{"compound": "RhNaRb2F6", "space_group": "Fm-3m, cubic", "measured": "volume 15.31 Å³/atom (diffraction)", "method": "r²SCAN", "volume [Å³ per atom]": 15.2}
{"compound": "PdAgCsCl6", "space_group": "F-43m, cubic", "method": "HSEsol", "volume [Å³ per atom]": 26.9}
{"compound": "MnSO4", "space_group": "Imma, orthorhombic", "measured": "MnSO4 (Cmcm): volume 12.09 Å³/atom (diffraction)", "method": "r²SCAN", "volume [Å³ per atom]": 13.7}
{"compound": "BiHg2Sr", "space_group": "Cmcm, orthorhombic", "method": "r²SCAN", "volume [Å³ per atom]": 29.3}
{"compound": "RuMnY2O6", "space_group": "P2_1/c, monoclinic", "method": "r²SCAN", "volume [Å³ per atom]": 11.1}
{"compound": "CuLiO", "space_group": "P4_2/ncm, tetragonal", "measured": "CuLiO (I4/mmm): volume 11.50 Å³/atom (diffraction)", "method": "r2SCAN+rVV10", "volume [Å³ per atom]": 9.9}
{"compound": "Lu2Pt2Sn", "space_group": "P42/mnm", "system": "no spin", "method": "r²SCAN", "volume [Å³ per atom]": 20.8}
{"compound": "GaLaO3", "space_group": "Cmcm, orthorhombic", "measured": "GaLaO3 (Pnma): volume 11.78 Å³/atom (diffraction)", "method": "r²SCAN", "volume [Å³ per atom]": 12.1}